ScCo2 (Fd-3m); optB86b-vdW; magnetic moment: 0.55 μB per atom
calcite-type VBO3 (R-3c); vdW-DF3-opt2; magnetic moment: 0.40 μB per atom; vs experiment: saturation moment per atom 0.362 μB (single crystal, static magnetisation)
Mo2 S3 (P2₁/m, monoclinic); OFR2; magnetic moment: 0.00 μB per atom
Fe2 Ga1 Mn1 (Fm3̄m, cubic); BEEF-vdW (remark: in its own antiferromagnetic order); magnetic moment: 0.00 μB per atom
Ba2YbTaO6 (Fm-3m); PBE+D3; magnetic moment: 0.10 μB per atom
CeRu4P12 (Im-3); rev-vdW-DF2; magnetic moment: 0.00 μB per atom
Ba1 F4 Mn1 (Cmc2₁, orthorhombic); vdW-DF-cx (remark: in its own antiferromagnetic order); magnetic moment: 0.00 μB per atom
bcc Cs; revPBE; magnetic moment: 0.00 μB per atom
L21 Ni₂HfGa; r²SCAN+rVV10; magnetic moment: 0.00 μB per atom
NiAs-type NiS; rVV10 (remark: in its own antiferromagnetic order); magnetic moment: 0.00 μB per atom
Fe2P (P-62m); HSE06+D3 (remark: in its own antiferromagnetic order); magnetic moment: 0.00 μB per atom; vs experiment: saturation moment per atom 0.9567 μB (hexagonal Fe2P type, magnetisation)
B2 YRh (Pm-3m); HSE06+D3; magnetic moment: 0.00 μB per atom